Simulation summary

| compound | space group | system | measured | theory | theoretical energy gap [eV] |
|---|---|---|---|---|---|
| Mg$_2$NiPd | P4/mmm | - | - | AM05 | 0.0 |
| CoIrMoW | Pmmm | lattice parameters set to WMoIrPt values | - | DFT-LDA | 0.0 |
| orthorhombic S$_2$Si | Ibam | - | - | DD-PBE0 | 4.5 |
| Ni$_2$ScZr | Amm2 | - | - | revTPSS | 0.0 |
| As$_2$Cu$_3$Mo | P-4m2 | - | - | r2SCAN meta-GGA | 0.0 |
| Zr4InC2S | P-6m2 | - | - | HSE06 hybrid DFT | 0.0 |
| NaSe | P6$_3$/mmc | - | - | LAK | 1.1 |
| HgPb$_4$Se$_2$Te$_3$ | R3m | - | - | r2SCAN meta-GGA | 0.7 |
| DyV2O6 | P-31m | - | - | DFT (PBEsol) | 0.0 |
| Nb2TiMo | F-43m | on the lattice of Nb2WMo | - | DFT (PBEsol) | 0.0 |
| As$_3$Ga$_5$P$_2$ | Imm2 | - | GaAs0.6P0.4 (alloy, F-43m): band gap = 1.91 eV (300 K) | OFR2 | 1.2 |
| MgTiN2 | I41/amd | on the lattice of MgTaN2 | - | LDA (VWN) | 0.0 |
| La$_3$Ni$_4$Y | Cm | - | - | r2SCAN meta-GGA | 0.0 |
| AlB$_4$N$_5$ | I-4 | at a pressure of 6 GPa | - | PBEsol+D3 | 3.8 |
| BaO$_3$Sr$_2$ | Cmcm | - | - | HSE06 hybrid DFT | 4.2 |
| HgMgS$_2$ | Pmc2$_1$ | - | - | HSE06 hybrid DFT | 2.2 |
| C$_2$N$_4$NbV$_5$ | Amm2 | lattice parameters set to Ta$_5$NbC$_2$N$_4$ values | - | r2SCAN+SOC | 0.0 |
| AsCa$_4$P$_{11}$ | P1 | +2% equibiaxial strain in (100) | - | GW (G₀W₀@PBE) | 1.8 |
| CdHgMg$_2$Te$_6$Zn$_2$ | P2 | -1.2% equibiaxial strain in (001) | - | TPSSh | 1.0 |
| AsCuNa$_2$ | Cmcm | +2% [001] uniaxial strain, lateral dimensions fixed | - | r2SCANh | 1.3 |
| Cl$_4$GeSi | Pmn2$_1$ | - | - | rVV10 | 1.7 |
| SnGe3 | R3m | - | - | vdW-DF2 | 0.0 |
| SSeTlY | P-6m2 | under uniaxial strain of -3.6% in the [0001] direction | - | GLLB-SC | 2.4 |
| BaBeCaSb$_2$ | Cmc2$_1$ | at a pressure of 0.5 GPa | - | r2SCANh+SOC | 0.6 |